NbOI2 (C2): theory against experiment

### Highest zone-center phonon (calculated without LO-TO splitting)
| source | value | notes |
|---|---|---|
| r2SCAN+rVV10 | 462 cm⁻¹ | calculated |
| r2SCAN | 511 cm⁻¹ | calculated |
| MACE-MPA-0+D3(BJ) (machine-learned potential) | 430.6 cm⁻¹ | calculated |
| PBE+D3(BJ) | 415.8 cm⁻¹ | calculated |
| expt. | 612 cm⁻¹ | Raman |